First-principles data

bismuth antimonide [P2₁/m]
functional: PBEsol
V/N: 32 Å3/atom

iron platinum [P-6m2]
functional: PBEsol
DOS within ~0.2 eV of EF: 0.766 states/eV per atom
average Fermi velocity: 4.075 10⁵ m/s
spin polarization near the Fermi level: -48.44 %
largest atomic spin magnetic moment: 2.807 Bohr magnetons
experimental value: FePt (chemically ordered): ordered moment = 2.8 μB (for Fe, neutron diffraction)

Au₄In₃Sn [Pmm2]
functional: WC
remark: doubtful: the k-mesh, or the interpolation on it, may be too coarse
DOS within ~0.2 eV of EF: 0.317 states/eV per atom

3R-tungsten disulphide, biaxial ε∥ = -1.5%, (0001) plane
functional: GFN1-xTB (tight binding)
V/N: 17 Å3/atom
experimental value: unstrained WS2 (R3m): volume = 17.74 Å³/atom (diffraction)

Ge₃Si₈C [Cm], uniaxial strain ∥ [100]: -1.5%
functional: r2SCAN
distance from C to its farthest first-shell neighbor: 2.146 angstrom
strain averaged over the two transverse directions: 0.369 %

SrLaZnSbO₆ [F-43m]
functional: r2SCAN
computed bandgap energy: 2.7 eV

Ru₂PtNi [P3m1]
functional: SevenNet-0 (machine-learned potential)
lowest ω_opt(Γ) (< 0 if imaginary): 52.71 cm⁻¹

cuprite-type argentous oxide, biaxial ε∥ = -1%, (001) plane
functional: SCAN
computed Eg^dir: 0.221 eV
experimental value: unstrained Ag2O (Pn-3m): band gap = 1.35 eV (approximate)

iron monoarsenide [P6₃/mmc], in the unit cell of FeSb
functional: r2SCAN
net magnetic moment μ: 1.5 Bohr magnetons per atom

wurtzite AlN [P63mc], -1.5% biaxial strain in the (0001) plane
functional: HSE06@PBE
computed Eg^dir: 5.716 eV
experimental value: unstrained AlN (wurtzite, P63mc): band gap = 6.2 eV (300 K, direct)

CdHgCo4O8 [F-43m]
functional: PBE
electron effective mass: 0.80 m0

tetragonal Ruddlesden-Popper Sr₃Hf₂O₇
functional: r2SCAN
crystallographic density Dx: 6.934 g/cm^3
mean nearest-neighbor separation: 2.184 angstrom
lattice parameter a: 4.095 angstrom
unit-cell edge length c: 20.90 angstrom
mean distance d_avg of the 6 nearest atoms from the Hf site: 2.055 angstrom